Computed values

Q: What does GAM give for Cu2InAlSeS3 (P1) (remark: without LO-TO splitting)?
A: The highest-frequency Γ mode without LO–TO splitting is 387 cm-1.

Task: estimate the PET-OMAD-S (machine-learned potential) result for ScYN₂ (P3̄m1).
Answer: bulk modulus B0 179 GPa

Q: What does HSE06 give for Mg3Cu2Sn (P4/mmm)?
A: The calculated energy band gap is 0.0 eV.

Q: What does GGA-PBEsol give for MgZn₂Se₂Te (Cm)?
A: The εs is 10.

Q: What does SevenNet-0 (machine-learned potential) give for Sr6Ag3AlSn2 (C2) (+2% uniaxial strain along [001], other dimensions held)?
A: The strain energy is 1.967 meV atom⁻¹ and the uniaxial tensile stress (negative in compression) is 0.906 GPa.

Q: What does HSE06+BSE give for AlB₅N₆ (P3m1)?
A: The binding energy of the first direct exciton is 0.808 eV, the energy of the lowest optically active exciton is 5.484 eV and the n(589 nm) with excitonic effects is 2.207.

Task: estimate the r²SCAN result for Ca₃PbSe₄ (Pmmm).
Answer: volume per atom 27 A^3/atom

Q: What does HSE12s give for NaHgSbSe4 (I-4) (on the lattice of NaHgSbS4)?
A: The lowest q = 0 optical phonon frequency ν_opt (minus sign if imaginary) is 30.04 cm-1.

Task: estimate the PET-MAD-S 1.6 (machine-learned potential) result for Ti3Ge5As (C2).
Answer: heat of formation -0.4 eV atom⁻¹

Task: estimate the r²SCAN result for silicon(IV) selenide (I4̄2d) (+2.4% biaxial strain in the (001) plane).
Answer: volume per atom 27 A^3/atom
In experiments on unstrained SiSe2 (Ibam), the volume is 28.28 Å³/atom (diffraction).

Task: estimate the r²SCAN result for ordered ZnAl₀.₇₅Ga₀.₂₅PO (P1).
Answer: heat of formation -1.2 eV atom⁻¹

Q: What does PBE0+SOC give for Al2GeS (I-42d)?
A: The calculated direct band gap is 2.775 eV, the G_VRH is 37.36 GPa, the VRH Young's modulus is 94.91 GPa, the elastic modulus C11 is 98.84 GPa, the elastic modulus C12 is 56.28 GPa and the elastic modulus C13 is 50.12 GPa.

Task: estimate the GFN1-xTB (tight binding) result for Bi₃SbSe₂Te₄ (R3m) (-1.5% uniaxial strain along [1-100]).
Answer: strain energy 0.906 meV atom⁻¹ and uniaxial tensile stress (negative in compression) -0.670 GPa

Task: estimate the AM05 result for calcium dioxide (Cmcm) (-1.5% biaxial strain in the (001) plane).
Answer: volume per atom 14 A^3/atom

Q: What does GGA-PBEsol give for Zr₃MoSi₂ (Fmm2)?
A: The heat of formation is -0.7 eV atom⁻¹.

Task: estimate the PET-MAD-S 1.6 (machine-learned potential) result for KGaS2 (I4/mcm).
Answer: volume per atom 23 A^3/atom

Q: What does r²SCAN give for ZrTaC₂ (P4mm)?
A: The calculated energy band gap is 0.0 eV.

Q: What does GFN1-xTB (tight binding) give for Al₄NPAs₂ (P4̄m2) (remark: without LO-TO splitting)?
A: The highest-frequency Γ mode without LO–TO splitting is 436 cm-1.

Q: What does PBEsol+SOC give for MgCo₅ (P6̄2m)?
A: The density of states within about 0.2 eV of the Fermi energy is 1.017 states/eV per atom, the maximum atom-resolved spin moment is 1.496 Bohr magnetons and the magnitude of the largest atomic orbital magnetic moment is 0.085 Bohr magnetons.

Q: What does GGA-PBEsol give for calcium zirconium trioxide (R3̄c)?
A: The lowest q = 0 optical phonon frequency ν_opt (minus sign if imaginary) is -139.0 cm-1, the mean high-frequency relative permittivity is 4.646, the directionally averaged long-wavelength refractive index is 2.155 and the linear birefringence (e-ray index minus o-ray index) is -0.042.
Experimentally, CaZrO3 (orthorhombic perovskite, Pnma) has a refractive index of 2.05 (at 589 nm, least principal value).

Q: What does r2SCAN+D3(BJ) give for sudovikovite (platinum(IV) selenide) (+1.5% shear strain between [11-20] and [0001]) (remark: without LO-TO splitting)?
A: The highest-frequency Γ mode without LO–TO splitting is 228 cm-1.

Task: estimate the GGA-PBEsol result for Li₃VTe₄ (P4̄3m).
Answer: hole effective mass (harmonic mean over directions) 1.054 m_0, elastic modulus C11 18.85 GPa, elastic modulus C12 2.32 GPa and elastic modulus C44 -0.07 GPa

Q: What does CHGNet 0.3.0 (machine-learned potential) give for TaMo₅ (P2/m) (-1% uniaxial strain along [100])?
A: The strain energy is 0.501 meV atom⁻¹ and the uniaxial tensile stress (negative in compression) is -0.938 GPa.

Q: What does GGA-PBEsol give for monoclinic bismuth sesquioxide (+1.6% biaxial strain in the (001) plane, other dimensions held)?
A: The εs is 35.
As measured, unstrained Bi2O3 (P21/c) has a static permittivity of 18.2 (298 K, at 2 MHz).